| Formula | Symmetry | System | Method | Remark | Average volume per atom [A^3/atom] | measured |
|---|---|---|---|---|---|---|
| monoclinic Si2GeC3 | Cm | biaxially strained by +0.8% in the (100) plane | r2SCAN meta-GGA | - | 11.0 | - |
| orthorhombic Co3Ni2GeSi4 | Amm2 | - | GAM | - | 10.6 | - |
| rock-salt SnSe | Fm-3m | +1.5% biaxial strain in the (111) plane | r2SCAN meta-GGA | - | 27.5 | unstrained SnSe (Fm-3m): volume = 27.27 Å³/atom (diffraction) |
| monoclinic ordered CuBS1.5Se0.5 | Pc | - | HSE06 hybrid DFT | - | 14.8 | - |
| LiH3N3C3S3Cl | R3m | - | DFT (PBEsol) | - | 16.1 | - |
| monoclinic Sr2HfSbO6 | P21/c | - | MACE-MPA-0 (machine-learned potential) | - | 14.2 | - |
| SnPd2Cu | P4/mmm | - | DFT (PBEsol) | - | 15.1 | - |
| tetragonal Ti2Mn2Pd2AlGe | P-4m2 | - | PET-OMat-S (machine-learned potential) | - | 13.8 | - |
| trigonal Ca2CoZnO2S2 | P3m1 | - | CHGNet 0.3.0 (machine-learned potential) | - | 17.3 | - |
| tetragonal LiScPdGe | P4/nmm | - | PET-OMat-S (machine-learned potential) | - | 17.0 | - |
| monoclinic CaGa4O7 | C2/c | uniaxial strain ∥ [010]: +0.5% | r2SCAN meta-GGA | - | 13.7 | unstrained CaGa4O7 (C2/c): volume = 13.36 Å³/atom (diffraction) |
| hexagonal Zr4TlCdC2 | P-6m2 | - | DFT (PBEsol) | - | 18.0 | - |
| orthorhombic ordered In0.125Al0.875As | Pmm2 | - | r2SCAN meta-GGA | - | 23.5 | - |
| tetragonal MnPtNi2 | P4/mmm | at a pressure of 2.5 GPa | DFT (PBEsol) | - | 12.0 | - |
| tetragonal ordered PbS0.4Se0.2Te0.4 | I4mm | biaxially strained by +0.8% in the (110) plane | DFT (PBEsol) | - | 30.2 | - |
| rock-salt SrO | Fm-3m | - | DFT (PBEsol) | - | 16.8 | volume = 14.99 Å³/atom (diffraction) |
| monoclinic Zr4Cd | C2/m | - | SOGGA | - | 21.7 | - |
| tetragonal Zr4GaSi | I422 | at a pressure of 1.5 GPa | r2SCAN meta-GGA | - | 19.6 | - |
| CrSi2-type tantalum digermanide | - | - | DFT (PBEsol) | - | 15.8 | volume = 15.79 Å³/atom (diffraction) |
| orthorhombic Ru2CuAl6 | Immm | - | MACE-MPA-0 (machine-learned potential) | - | 16.6 | - |
| TiPd2Au4 | C2/m | - | EAM (force field) | - | 16.6 | - |
| V2AgO6 | P-1 | at 6 GPa | PET-OMat-S (machine-learned potential) | - | 11.5 | - |
| tetragonal ordered Sn0.5Si0.5As | I-42d | - | mBEEF | - | 24.3 | - |
| CoPtNiSi3 | Pmm2 | -1.2% uniaxial strain along [100] | DFT (PBEsol) | - | 13.4 | - |
| cubic CrNiSn | F-43m | - | MS-PBEl | not the ground state; doubtful | 17.1 | - |
| orthorhombic tin monoxide | Pmn21 | biaxially strained by -1% in the (100) plane | r2SCAN+rVV10 | - | 18.5 | unstrained SnO (P4/nmm): volume = 17.46 Å³/atom (diffraction) |
| cubic spinel germanium nitride | - | - | BLYP+D3(BJ) | - | 10.5 | - |
| Zr8C4O | P-4m2 | - | r2SCAN meta-GGA | - | 15.8 | - |
| L12 Pt3Ag | Pm-3m | uniaxial strain ∥ [110]: +1% | DFT (PBEsol) | - | 15.3 | unstrained Pt3Ag (Pm-3m): volume = 14.83 Å³/atom (diffraction) |
| α-krypton difluoride | - | at a pressure of 1 GPa | r2SCAN+rVV10 | - | 16.5 | - |
| InB3N3Sb | P3m1 | - | r2SCAN+rVV10 | - | 10.5 | - |
| wurtzite boron phosphide | - | - | mBEEF | - | 11.5 | BP (F-43m): volume = 11.68 Å³/atom (diffraction) |